{"formula": "AlPb2NbO6", "sg": "Pmm2", "case": "using the ScPb2NbO6 cell parameters", "xc": "GGA-PBE", "hole eff. mass (directional harmonic avg.) [m0]": 0.750}
{"formula": "YSc2InN4", "sg": "Pmm2", "case": "-1% biaxial strain parallel to (001)", "xc": "GGA-PBEsol", "hole eff. mass (directional harmonic avg.) [m0]": 0.469, "strain energy E_s [meV atom⁻¹]": 3.349, "average in-plane normal stress (+ tensile, − compressive) [GPa]": -4.203}
{"formula": "2H-tungsten disulphide", "experiment": "WS2 (single layer, P63/mmc): hole mass 0.39 m_e (monolayer, film, 300 K, parabolic fit of ARPES bands)", "xc": "rVV10", "hole eff. mass (directional harmonic avg.) [m0]": 0.679}
{"formula": "ordered Sn0.5Si0.5O2", "sg": "C222_1", "case": "+1% biaxial strain parallel to (001)", "xc": "GGA-PBEsol", "remark": "doubtful", "hole eff. mass (directional harmonic avg.) [m0]": 3.831}
{"formula": "AlB3P4", "sg": "P-43m", "case": "[111] axis strained by +4.5%, remaining dimensions unchanged", "xc": "PW91", "hole eff. mass (directional harmonic avg.) [m0]": 0.312}
{"formula": "SrCeO3", "sg": "P3m1", "case": "-2% biaxial strain in the (0001) plane", "xc": "GGA-PBEsol", "remark": "doubtful", "hole eff. mass (directional harmonic avg.) [m0]": 4.197}
{"formula": "Ba2CaAs2", "sg": "Cmc21", "case": "+3.6% biaxial strain in the (001) plane", "xc": "GGA-PBEsol", "hole eff. mass (directional harmonic avg.) [m0]": 0.643, "average in-plane normal stress (+ tensile, − compressive) [GPa]": 1.750}
{"formula": "ordered ZnS0.5Se0.5", "sg": "P-4m2", "case": "+0.5% biaxial strain parallel to (001)", "xc": "GGA-PBEsol", "hole eff. mass (directional harmonic avg.) [m0]": 0.267}
{"formula": "ordered Mo0.5W0.5Te2", "sg": "P-6m2", "xc": "GGA-PBEsol", "remark": "doubtful", "hole eff. mass (directional harmonic avg.) [m0]": 0.533}
{"formula": "monoclinic silver(I) carbonate", "xc": "WC", "remark": "doubtful", "hole eff. mass (directional harmonic avg.) [m0]": 1.145}
{"formula": "ordered Sn0.2Si0.8C", "sg": "I-4m2", "xc": "GFN1-xTB (tight binding)", "hole eff. mass (directional harmonic avg.) [m0]": 0.791, "VRH shear modulus G [GPa]": 119.7, "Young's modulus E in the Hill approximation [GPa]": 298.4, "C11 [GPa]": 409.0, "C12 [GPa]": 57.37}
{"formula": "In2AlP2As", "sg": "Cm", "xc": "GGA-PBEsol", "hole eff. mass (directional harmonic avg.) [m0]": 0.167, "VRH shear modulus G [GPa]": 34.28, "Young's modulus E in the Hill approximation [GPa]": 88.20, "isotropic Poisson ratio (VRH)": 0.286, "hardness (Vickers, empirical estimate) [GPa]": 5.176}
{"formula": "KFeHf2O6", "sg": "Amm2", "xc": "r²SCAN", "remark": "not the ground state", "hole eff. mass (directional harmonic avg.) [m0]": 1.832, "largest single-site spin moment (m_max) [μB]": 3.682}
{"formula": "Cs2AgTaS4", "sg": "Fddd", "case": "-1.5% axial strain in the [100] direction", "xc": "GGA-PBEsol", "hole eff. mass (directional harmonic avg.) [m0]": 1.597, "strain energy E_s [meV atom⁻¹]": 1.435, "longitudinal stress in uniaxial tension (+) or compression (−) [GPa]": -0.936}
{"formula": "LuAg2GaO4", "sg": "P-1", "case": "P-1 order", "xc": "r²SCAN", "hole eff. mass (directional harmonic avg.) [m0]": 1.360}
{"formula": "10H-carborundum", "sg": "P3m1", "case": "+3.6% axial strain in the [1-100] direction", "experiment": "SiC (6H, P63mc): hole mass 1 m_e (p-type, Hall measurements)", "xc": "r²SCAN", "hole eff. mass (directional harmonic avg.) [m0]": 0.658, "longitudinal stress in uniaxial tension (+) or compression (−) [GPa]": 17.07}
{"formula": "CaMg2Sb2", "sg": "P-3m1", "case": "+2.4% uniaxial strain along [1-100], other dimensions held", "xc": "PBE+D3", "hole eff. mass (directional harmonic avg.) [m0]": 0.188, "strain energy E_s [meV atom⁻¹]": 3.140, "longitudinal stress in uniaxial tension (+) or compression (−) [GPa]": 1.948}
{"formula": "ordered In0.25Al0.75P0.5As0.5", "sg": "Pmm2", "case": "+3% biaxial strain parallel to (010)", "xc": "GGA-PBEsol", "hole eff. mass (directional harmonic avg.) [m0]": 0.214, "strain energy E_s [meV atom⁻¹]": 18.40, "average in-plane normal stress (+ tensile, − compressive) [GPa]": 4.219}
{"formula": "ScYAl2O6", "sg": "P-3m1", "case": "+0.8% biaxial strain parallel to (11-20)", "xc": "GGA-PBEsol", "hole eff. mass (directional harmonic avg.) [m0]": 1.159, "strain energy E_s [meV atom⁻¹]": 1.271, "average in-plane normal stress (+ tensile, − compressive) [GPa]": 2.431}
{"formula": "SrPbZr2O6", "sg": "Pmm2", "xc": "GGA-PBEsol", "remark": "doubtful", "hole eff. mass (directional harmonic avg.) [m0]": 2.167}
{"formula": "stannic oxide", "sg": "P6_222", "xc": "GGA-PBEsol", "remark": "doubtful", "hole eff. mass (directional harmonic avg.) [m0]": 4.059}
{"formula": "8H-ZnS", "sg": "P63mc", "case": "-0.8% biaxial strain in the (0001) plane", "experiment": "unstrained ZnS (wurtzite, P63mc): hole mass 0.6 m_e", "xc": "GGA-PBE", "hole eff. mass (directional harmonic avg.) [m0]": 0.420, "strain energy E_s [meV atom⁻¹]": 1.448, "average in-plane normal stress (+ tensile, − compressive) [GPa]": -1.231}
{"formula": "magnesium metavanadate", "sg": "C2/m", "xc": "GGA-PBEsol", "hole eff. mass (directional harmonic avg.) [m0]": 3.413}
{"formula": "zinc metasilicate", "sg": "C2/m", "xc": "AM05", "remark": "doubtful", "hole eff. mass (directional harmonic avg.) [m0]": 1.188}